Simulation summary

- Nb2CAs MAX phase: HSEsol volume per atom 13.9 Å³ per atom
- D8₈ Mn5Si3: HSEsol volume per atom 12.9 Å³ per atom [observed: volume = 12.44 Å³/atom (diffraction)]
- LaRhO3 (Pnma): vdW-DF3-opt2 volume per atom 12.5 Å³ per atom [observed: volume = 12.43 Å³/atom (294 K, diffraction)]
- Cu2 O2 Pb1 (No. 15): BEEF-vdW volume per atom 16.3 Å³ per atom [observed: volume = 15.08 Å³/atom (diffraction)]
- GdFeO3 perovskite: LDA volume per atom 10.0 Å³ per atom [observed: volume = 11.50 Å³/atom (diffraction)]
- Ag (No. 225): PBEsol volume per atom 16.6 Å³ per atom [observed: volume = 16.87 Å³/atom (diffraction)]
- NiCO3 (R-3c): LDA volume per atom 8.3 Å³ per atom [observed: volume = 9.05 Å³/atom (diffraction)]
- Ca12Al14O33 (I-4): revTPSS volume per atom 14.7 Å³ per atom
- tetragonal Mn2Sb (No. 129): r2SCAN volume per atom 18.9 Å³ per atom [observed: volume = 18.17 Å³/atom (diffraction)]
- Cr2GeC MAX phase: r2SCAN volume per atom 11.9 Å³ per atom
- skutterudite CoAs3 (Im-3): r2SCAN+D4 volume per atom 17.0 Å³ per atom [observed: volume = 17.20 Å³/atom (diffraction)]
- Al2 Li3 (No. 166): MS2 volume per atom 15.9 Å³ per atom
- rhombohedral GaF3: AM05 volume per atom 12.3 Å³ per atom [observed: volume = 11.77 Å³/atom (293 K, diffraction)]
- Hf1 Pt1 Sn1 (No. 216): BEEF-vdW volume per atom 21.9 Å³ per atom [observed: volume = 20.94 Å³/atom (diffraction)]
- Nb5Ga3 (I4/mcm): PBEsol volume per atom 16.4 Å³ per atom [observed: volume = 16.78 Å³/atom (diffraction)]
- CePO4 (P21/c): optB88-vdW volume per atom 12.7 Å³ per atom [observed: volume = 12.48 Å³/atom (diffraction)]